DFT results

[HSE06 hybrid DFT] Pb₂SSe (space group R3̄m, #166): calculated band gap = 0.73 eV [observed: PbS0.5Se0.5 (alloy, Fm-3m): band gap = 0.33 eV (300 K)]
[AM05] CoNi3Si8 (space group Pmmm): near-Fermi-level density of states (DOS, window half-width ≈ 0.4 eV) = 0.184 states/eV per atom
[r2SCAN meta-GGA] Mg₄Ni₃ (110) surface (space group C2/m, #12), 11.4-Å-thick slab: near-Fermi-level density of states (DOS, window half-width ≈ 0.2 eV) = 0.621 states/eV per atom
[WC] Sc₄AlInN₆ (space group Pm, #6) (remark: doubtful): hole eff. mass (directional harmonic avg.) = 0.642 m_0
[DFT (PBE)] Si₄C₃Ge (010) surface (space group Cm, #8), 4.8-Å-thick slab: mean nearest-neighbour distance = 1.914 angstrom, slab thickness d between the centres of the outermost atoms = 4.700 angstrom, shortest interatomic distance d_min = 1.788 angstrom
[MACE-MPA-0 (machine-learned potential)] GaAl₄ (001) surface (space group C2/m, #12), 18.2-Å-thick slab: E_surf = 0.98 J/m²
[HSE06@PBE] sodium bismuth disulfide (NaBiS₂) (space group Fdd2, #43), (100) facet, 10.2-Å-thick slab: CBM depth below vacuum = 3.85 eV
[DFT (PBE)] W2MoSi6 (space group C2/m), (001) surface, 8.9 Å film: work function φ = 4.08 eV
[DFT (PBEsol)] AlInCO (112̄0) surface (space group P3m1, #156), 3.5-Å-thick slab: E_surf = 0.58 J/m²
[DFT-LDA] Ga₂TeSe (space group P6₃mc, #186), sheet, 1L: hole eff. mass (directional harmonic avg.) = 0.179 m_0
[rev-vdW-DF2] orthorhombic PdSn (010) surface, 7.9-Å-thick slab: E_surf = 1.14 J/m²
[DFT (PBEsol)] Ta₂Mo₂AsP₃ (010) surface (space group Cm, #8), 5.0-Å-thick slab: near-Fermi-level density of states (DOS, window half-width ≈ 0.2 eV) = 0.838 states/eV per atom